Calculated properties

tetragonal Al5AsP2Sb2 (I-4m2); r²SCAN+SOC; V/N 24.3 Å³/atom
Li3BrICl (Cc), +0.75% biaxial strain in the (100) plane; DFT (PBEsol); V/N 25.3 Å³/atom
tetragonal Ge3Si2Sn (I-4m2), -2% uniaxial strain along [001]; DFT (PBEsol); V/N 23.3 Å³/atom
orthorhombic BeTe (Cmc21); PET-OMAD-S (machine-learned potential); V/N 22.1 Å³/atom
trigonal Al2GaP3 (P3m1), at 4 GPa; GFN1-xTB (tight binding); V/N 20.7 Å³/atom
CaGe2O5 (P-1); r2SCAN meta-GGA; V/N 11.4 Å³/atom; vs experiment: volume 11.35 Å³/atom (diffraction)
trigonal InMg2Y3 (P-3m1); optB86b-vdW; V/N 26.3 Å³/atom
AgAlSeS (I212121); r2SCAN meta-GGA; V/N 22.8 Å³/atom
orthorhombic AgCs2O2Rb3Te (Pmm2); r2SCAN meta-GGA; V/N 36.3 Å³/atom
rhombohedral InS2Tl (R3m); DFT-LDA; V/N 22.6 Å³/atom; vs experiment: InS2Tl (P63/mmc): volume 23.43 Å³/atom (diffraction)
TaTe4 (P4/mcc); r2SCAN meta-GGA; V/N 30.3 Å³/atom; vs experiment: TaTe4 (P4cc): volume 28.89 Å³/atom (diffraction)
trigonal Cu3O4P (P-3m1); rVV10; V/N 11.8 Å³/atom
rhombohedral C4Ru3W (R3m); DFT (PBEsol); V/N 11.3 Å³/atom
monoclinic NbO4Y (C2/m); vdW-DF-C09; V/N 15.2 Å³/atom; vs experiment: NbO4Y (C2/c): volume 12.36 Å³/atom (diffraction)
BN (Fmm2); DFT-LDA; V/N 8.8 Å³/atom; vs experiment: BN (F-43m): volume 5.91 Å³/atom (diffraction)
hexagonal AlC2Mo4Zn (P-6m2); SOGGA11; V/N 13.5 Å³/atom